Simulation summary

Crystal & Space group & System & measured & Functional & Result \\
\hline
Ca2N2Zn & #139 & - & a = 3.583, c = 12.658 Å (powder X-ray diffraction) & DFT (PBEsol) & lattice constant a 3.548 Å; lattice constant c 12.46 Å; density 3.674 g/cm³; mean distance to the nearest neighbour 2.045 Å; shortest distance between two atoms 1.821 Å \\
BiS2Sb3Te4 & #8 & Mg substitutional on Sb (site 3 of 3), 1 of 9 replaced & - & PBE+D3(BJ) & lattice constant a 7.168 Å; lattice constant b 4.137 Å; lattice constant c 19.48 Å; mean distance from the doped site to its 3 nearest neighbours 2.563 Å; change in volume per atom -1.451 % \\
CrMoSi2 & #4 & - & - & DFT (PBEsol) & lattice constant a 4.707 Å; lattice constant b 4.735 Å; lattice constant c 4.711 Å; density 6.456 g/cm³; mean distance to the nearest neighbour 2.377 Å; β of the conventional cell 90.70 ° \\
GeO4Ti & #65 & - & - & DFT (PBE) & lattice constant a 6.476 Å; lattice constant b 6.504 Å; lattice constant c 2.917 Å; density 4.988 g/cm³; mean distance to the nearest neighbour 1.928 Å; mean distance from Ti to its 6 nearest neighbours 1.966 Å \\
gallium(II) telluride (GaTe) & - & 2D sheet & - & DFT (PBEsol) & lattice constant a 4.052 Å; height between the outermost atoms 4.986 Å \\
HfN2Ti3 & #31 & C substitutional on N (next to 2 Hf and 4 Ti), x_C = 25% & - & DFT (r2SCAN) & lattice constant a 3.112 Å; lattice constant b 10.08 Å; lattice constant c 5.078 Å; mean distance from the doped site to its 6 nearest neighbours 2.151 Å; change in volume per atom 1.541 % \\
cubic perovskite KBiO3 & Pm-3m & - & a = 4.229 Å (cubic perovskite, high-pressure synthesised) & DFT (PBE) & lattice constant a 4.281 Å; density 6.266 g/cm³; mean distance to the nearest neighbour 2.318 Å; mean distance from Bi to its 6 nearest neighbours 2.141 Å \\
As2BaCu2 & #139 & - & a = 4.445, c = 10.073 Å (ThCr2Si2 type, single crystal, 300 K, single-crystal X-ray diffraction) & DFT (PBEsol) & lattice constant a 4.183 Å; lattice constant c 11.34 Å \\
MoP & P3m1 & - & - & DFT (PBEsol) & lattice constant a 3.209 Å; lattice constant c 3.172 Å \\
CoNbTe2 & #14 & - & a = 8.161, b = 6.298, c = 7.852 Å (powder X-ray diffraction, on the paper's own axes) & PBE+D3(BJ) & lattice constant a 8.051 Å; lattice constant b 6.230 Å; lattice constant c 7.692 Å; density 7.957 g/cm³; mean distance to the nearest neighbour 2.538 Å; β of the conventional cell 118.3 ° \\
WMoS2Te2 & P3m1 & Bi substituting for W, 1 in 4 & - & PBE+D3(BJ) & lattice constant a 3.383 Å; lattice constant c 13.00 Å; mean distance from the doped site to its 6 nearest neighbours 2.865 Å; change in volume per atom 4.191 % \\
alpha-quartz silicon dioxide & #154 & N substitutional on O, 1 of 18 replaced & - & DFT (PBE) & lattice constant a 5.031 Å; lattice constant c 5.527 Å; mean distance from the doped site to its 2 nearest neighbours 1.711 Å; change in volume per atom 0.669 % \\